DFT results

1. LuMgF$_{5}$ in P2$_{1}$2$_{1}$2$_{1}$: r2SCAN atomic volume 11.2 Å³/atom
2. ordered PdIn$_{0.8}$Ga$_{0.2}$ in P4/mmm: r2SCAN atomic volume 16.9 Å³/atom
3. Ta$_{3}$Au$_{7}$Cd$_{6}$ in P4/mmm: r²SCAN+rVV10 atomic volume 18.3 Å³/atom
4. CsKAu in C2/m: r2SCAN atomic volume 53.8 Å³/atom
5. Ga$_{2}$Nb$_{3}$Br$_{9}$ in C2/m: r²SCAN+rVV10 atomic volume 27.6 Å³/atom
6. Sr$_{2}$SBr$_{2}$ in P$\bar{3}$m1: optB86b-vdW atomic volume 32.2 Å³/atom
7. CsAuTe in Pmma: r²SCAN+rVV10 atomic volume 38.9 Å³/atom; vs expt.: volume = 39.55 Å³/atom (diffraction)
8. CsAuSe in Cmcm: r2SCAN atomic volume 36.8 Å³/atom; vs expt.: volume = 35.34 Å³/atom (diffraction)